Computed values

| crystal | space group | system | functional | remark | result | measured |
|---|---|---|---|---|---|---|
| Al$_3$InZn$_2$O$_8$ | #8 | - | LDA | - | electron effective mass 0.29 m_e | - |
| NiPt$_2$Ru | #123 | - | PBEsol | - | volume 13.5 Å³/atom | - |
| W$_4$RbCsS$_{12}$ | #216 | - | PBEsol | - | volume 26.9 Å³/atom | - |
| ZnBe$_3$Se$_4$ | #156 | - | PBEsol | - | density 4.638 g/cm³; mean distance to the nearest neighbour 2.249 Å; lattice constant a 3.707 Å; lattice constant c 12.28 Å; mean distance from the Be site to its 4 nearest neighbours 2.251 Å | - |
| rock-salt LaAs | Fm-3m | -1.5% biaxial strain in the (110) plane | LDA | doubtful | density of states within about 0.2 eV of the Fermi level 0.108 states/eV per atom | - |
| beta-tin Ge | - | - | r2SCAN | - | volume 18.7 Å³/atom | Ge (Fd-3m): volume 22.64 Å³/atom (298 K, diffraction) |
| HfO$_2$ | #141 | - | r2SCAN | - | density 3.914 g/cm³; mean distance to the nearest neighbour 1.936 Å; lattice constant a 6.323 Å; lattice constant c 8.935 Å; shortest distance from Hf to another atom 1.936 Å | HfO2 (tetragonal, P42/nmc): density 10.1 g/cm³ |
| FeCo7 | P-6m2 | +0.8% biaxial strain in the (0001) plane | PBEsol | - | magnetic moment 1.65 μB/atom | - |
| HfTi$_2$Sr$_3$O$_9$ | #123 | - | LDA | - | volume 12.2 Å³/atom | - |
| wurtzite SnC | - | - | GW (G0W0 from PBE) | - | calculated band gap 1.54 eV | - |
| TaHfSi | #62 | on the lattice of HfMoSi | PBE | - | density of states within about 0.4 eV of the Fermi level 0.490 states/eV per atom | - |
| MoW$_3$Si$_8$ | #10 | -1.2% biaxial strain in the (010) plane | MACE-MPA-0 (machine-learned potential) | - | volume 13.3 Å³/atom | - |
| Ni$_2$Fe$_3$ | #12 | -2.25% uniaxial strain along [001] | PBE | - | longest distance from Fe to its first shell of neighbours 2.848 Å; mean transverse strain 0.411 % | - |
| monoclinic NiP2 | C2/c | - | LDA | doubtful: the gap is so narrow that the bands may be inverted | hole mass (harmonic mean over directions) 0.095 m_e | - |
| Cd$_4$Te$_3$Se | #215 | - | LDA | - | lowest optical phonon at the zone centre (negative if imaginary) 36.48 cm⁻¹ | - |
| Pb2Si6CGe7 | P3m1 | - | r2SCAN | - | density of states within about 0.4 eV of the Fermi level 0.162 states/eV per atom | - |